{"formula": "ordered Mg0.5Zn0.5O", "sg": "#115", "case": "Au_Mg, dopant: Au, 12.5%", "xc": "PBE", "computed widest gap in the density of states around EF [eV]": 0.977, "computed highest occupied to lowest unoccupied eigenvalue gap [eV]": 0.138, "experimental value": "Mg0.5Zn0.5O (alloy, P63mc): band gap = 4.5 eV (film)"}
{"formula": "NiCuAl3", "sg": "#164", "case": "(11-20) surface, 4.1 Å thin film", "xc": "SevenNet-l3i5 (machine-learned potential)", "surface formation energy [J/m2]": 1.3}
{"formula": "ordered Zr0.5Ti0.5O2", "sg": "#119", "case": "Ta_Ti, doped at 1 in 5, biaxially strained by -1% in the (001) plane", "xc": "r²SCAN", "remark": "doubtful", "total spin magnetic moment of the cell [μ_B]": 0.125, "largest local spin magnetic moment μ_spin [μ_B]": 0.023}
{"formula": "NaMgAs", "sg": "#129", "case": "(001) surface, 14.4 Å thin film", "xc": "PBEsol", "ionisation energy [eV]": 3.0}
{"formula": "ordered Mg0.5Zn0.5I2", "sg": "#10", "case": "sheet, 2 ML", "xc": "LDA", "ionisation energy [eV]": 6.4}
{"formula": "MgCd3Se2TeS", "sg": "#6", "xc": "PBEsol", "alloy formation enthalpy from the Pm parent compounds MgCd3Se2Te2 and MgCd3Se2S2 [meV atom⁻¹]": 10.14}
{"formula": "Bi2Sb2Se5S", "case": "sheet", "xc": "LDA", "ionisation energy [eV]": 5.9}
{"formula": "Al5P4As", "sg": "R3m", "case": "neutral Al vacancy (site 2 of 5), 70-atom cell, from the pure elements", "xc": "MACE-MPA-0+D3(BJ) (machine-learned potential)", "defect formation energy [eV]": 3.1}
{"formula": "Al3As2Sb", "sg": "Imm2", "case": "(100) surface, 8.3 Å film", "xc": "HSE06", "ionisation energy [eV]": 5.7}
{"formula": "PtPd3Si2Ge2", "sg": "#36", "xc": "PBE", "mean density of states in a window of roughly ±0.4 eV centred on EF [states/eV per atom]": 0.280}
{"formula": "ordered ZrS0.5Se1.5", "sg": "#156", "case": "As_Se (site 2 of 3), 1 out of 12", "xc": "rev-vdW-DF2", "a [Å]": 3.737, "cell length c [Å]": 11.99, "average distance from the impurity site to the 3 nearest atoms [Å]": 2.679, "relative change in mean atomic volume [%]": -1.349}
{"formula": "HfSnSi2O8", "sg": "#71", "xc": "LDA", "average electron effective mass [mₑ]": 0.35}